Experiment gives PdAg2O2 (Immm) a volume of 13.56 Å³/atom (diffraction). At the PET-OMat-S (machine-learned potential) level, PdAg$_2$O$_2$ (Immm) shows an atomic volume of 13.7 Å^3/atom.

At the r2SCAN level, RhCoFeV (Pmmm) (remark: doubtful) shows an atomic volume of 12.5 Å^3/atom.

Experimentally, C12H14N4O6Zn (P-1) at ambient pressure has a volume of 10.34 Å³/atom (273 K, diffraction). At the r2SCAN+D3(BJ) level, C$_{12}$H$_{14}$N$_4$O$_6$Zn (P-1) (at 2 GPa) shows an atomic volume of 8.4 Å^3/atom.

According to r2SCAN, Cs2NaSbO4 (I-4) has an atomic volume of 21.7 Å^3/atom.

At the PBEsol level, Zn$_3$Pt$_2$Ce (P6/mmm) shows an atomic volume of 17.1 Å^3/atom.

According to HSE06, TiVCSi (P-3m1) (-0.8% uniaxial strain along [0001]) has an atomic volume of 11.7 Å^3/atom.

According to PBEsol, Ag2ZnSnS3Te (Cm) (Cm order with 50% unlike pairs) has an atomic volume of 24.2 Å^3/atom.

At the SevenNet-0+D3(BJ) (machine-learned potential) level, MgHgGe2P4 (I-4) shows an atomic volume of 22.0 Å^3/atom.

As measured, unstrained Ca2SnO4 (Pbam) has a volume of 13.02 Å³/atom (diffraction). According to rigid-ion Morse (force field), Ca2SnO4 (Pbam) (-1.5% biaxial strain in the (010) plane) has an atomic volume of 13.0 Å^3/atom.

According to PET-OMat-S+D3(BJ) (machine-learned potential), Al4SiO8 (C2/m) has an atomic volume of 9.6 Å^3/atom.

According to PBEsol, Ge$_6$SSe$_4$Te (Cm) (at 4.5 GPa) has an atomic volume of 20.5 Å^3/atom.

Experimentally, unstrained ZrSi2 (Cmcm) has a volume of 16.79 Å³/atom (diffraction). According to r2SCAN, ZrSi2 (Cmcm) (+2.25% uniaxial strain along [100]) has an atomic volume of 16.9 Å^3/atom.

According to rVV10, La$_2$OS$_2$ (P4/nmm) has an atomic volume of 24.6 Å^3/atom.

According to GFN1-xTB (tight binding), In4NP2As (P-4m2) (Pmm2 order with 57% unlike pairs) has an atomic volume of 24.3 Å^3/atom.

According to PBEsol, Nb$_3$Ba$_2$O$_8$ (C2/m) has an atomic volume of 15.2 Å^3/atom.

According to PBEsol, ordered Ga$_{0.8}$Al$_{0.2}$Sb (Cm) (uniaxial [0001] strain of -0.75%) (remark: doubtful: it relaxed to a cell whose proportions differ from the given one's by over 8%) has an atomic volume of 28.6 Å^3/atom.

At the PBEsol level, Pt$_5$Y$_2$P$_2$ (P4/mmm) shows an atomic volume of 16.6 Å^3/atom.

At the PBEsol level, Sn$_2$Si$_{11}$C (Imm2) shows an atomic volume of 20.1 Å^3/atom.

According to MACE-MPA-0+D3(BJ) (machine-learned potential), AlBr$_2$I (C2/m) has an atomic volume of 29.7 Å^3/atom.

At the MACE-MPA-0 (machine-learned potential) level, CuIrBa$_2$O$_6$ (I4/m) shows an atomic volume of 14.1 Å^3/atom.

As measured, unstrained C8H6BrN3O2 (P-1) has a volume of 11.27 Å³/atom (298 K, diffraction). According to rVV10, C$_8$H$_6$BrN$_3$O$_2$ (P-1) (biaxially strained by +1.2% in the (001) plane) has an atomic volume of 10.8 Å^3/atom.

At the HSE06 level, Mn4Co5 (I4/mmm) shows an atomic volume of 13.2 Å^3/atom.

At the LDA level, Al3B5Sb5As3 (P3m1) shows an atomic volume of 19.5 Å^3/atom.

According to r2SCAN, Cu$_4$RuNb (F-43m) has an atomic volume of 12.6 Å^3/atom.

In the lab, unstrained Pb3O4 (P42/mbc) shows a volume of 18.20 Å³/atom (293 K, diffraction). At the r2SCAN level, Pb3O4 (Pbam) (-1% biaxial strain in the (001) plane) shows an atomic volume of 16.8 Å^3/atom.

According to PBEsol, BiSn$_2$Ag$_6$Ni$_3$ (P3m1) has an atomic volume of 17.0 Å^3/atom.

According to LDA, AuUSb$_2$ (P4/nmm) (remark: not the ground state) has an atomic volume of 22.2 Å^3/atom.

According to rVV10, C$_{10}$H$_6$Ga$_2$F$_4$N$_4$ (C2/m) has an atomic volume of 11.8 Å^3/atom.

At the r2SCAN level, BaTiP2 (R-3m) shows an atomic volume of 22.8 Å^3/atom.

At the HSE06+D3(BJ) level, CH$_4$N$_2$Te (P2$_1$/c) shows an atomic volume of 14.3 Å^3/atom.

According to PBEsol, Li2MnBr5 (Cm) has an atomic volume of 26.0 Å^3/atom.

According to PET-OMAD-S (machine-learned potential), Cu$_2$Ba$_2$PAs (P-6m2) (biaxially strained by +3% in the (10-10) plane) has an atomic volume of 24.5 Å^3/atom.